Calculated properties

SG4 run on HfSn5Se12 (C2) (remark: doubtful: it relaxed to a cell whose proportions differ from the given one's by over 8%) finished: volume = 36.0 Å³/atom
DFT-r2SCAN run on Mo2PtNi (Cmmm) finished: volume = 14.2 Å³/atom
DFT-r2SCAN run on Ge3Sn2SeTe4 (I4mm) finished: volume = 28.9 Å³/atom
DFT-PBEsol run on TiCrN2 (C2/m) finished: volume = 8.8 Å³/atom
HSE12s+SOC run on La3FeBi (R3m), biaxially strained by -2% in the (0001) plane finished: volume = 28.5 Å³/atom
PET-OMAD-S (machine-learned potential) run on InGa6P7 (R3m) finished: volume = 20.8 Å³/atom
BEEF-vdW run on Mg2Pd2Ga (Immm) finished: volume = 18.1 Å³/atom
DFT-r2SCAN run on AuIrTe2 (R-3m) finished: volume = 27.2 Å³/atom
DFT-PBEsol run on Rb2TeO3 (P321), biaxially strained by +1.5% in the (0001) plane finished: volume = 23.1 Å³/atom [experiment: unstrained Rb2TeO3 (C2/m): volume 22.73 Å³/atom (diffraction)]
DFT-PBEsol run on Mg3Y2La (P4/mmm) finished: volume = 27.5 Å³/atom
TPSS run on TiS (P6_3/mmc) finished: volume = 14.8 Å³/atom [experiment: volume 15.18 Å³/atom (diffraction)]
DFT-PBEsol run on Ga2AlP2As (I-4m2) finished: volume = 21.0 Å³/atom